Compound & Space group & System & Functional & Remark & Result & experimental value \\
\hline
KSnO3 & P4mm & - & SevenNet-0 (machine-learned potential) & - & elastic constant C11 84.11 GPa; elastic constant C12 44.71 GPa; elastic constant C13 35.00 GPa; elastic constant C33 52.91 GPa; elastic constant C44 13.97 GPa & - \\
wurtzite cadmium sulfide & P63mc & -2% uniaxial strain along [0001] & PBEsol & - & volume 25 Å³/atom & unstrained CdS (P63mc): volume 25.12 Å³/atom (diffraction) \\
Sn2PtTe6 & P-3m1 & - & rVV10 & without LO-TO splitting & highest zone-center phonon 148 cm-1 & - \\
MgZn3Te4 & P-4m2 & - & LDA (VWN) & - & computed smallest direct gap 1.184 eV & MgZn3Te4 (alloy, F-43m): band gap 2.4 eV (UV-vis-NIR transmittance) \\
Cd2HfSnO6 & R3 & +3% biaxial strain in the (0001) plane & r2SCAN & - & volume 13 Å³/atom & - \\
Ta3W2Mo & P4/mmm & - & PBEsol & - & resistivity times mean free path, ρλ (in the basal plane) 6.457 10⁻¹⁶ Ω m²; resistivity times mean free path, ρλ (along c) 7.601 10⁻¹⁶ Ω m²; Poisson's ratio (Hill average) 0.358; longitudinal speed of sound in a polycrystal 4.642 km/s; transverse speed of sound in a polycrystal 2.184 km/s; elastic Debye temperature 287.8 K & - \\
NbPdGa & P-6m2 & - & WC & - & volume 16 Å³/atom & - \\
Y4AuZn2Al & R-3m & - & r2SCAN+D3(BJ) & - & density of states within about 0.2 eV of the Fermi level 0.583 states/eV per atom & - \\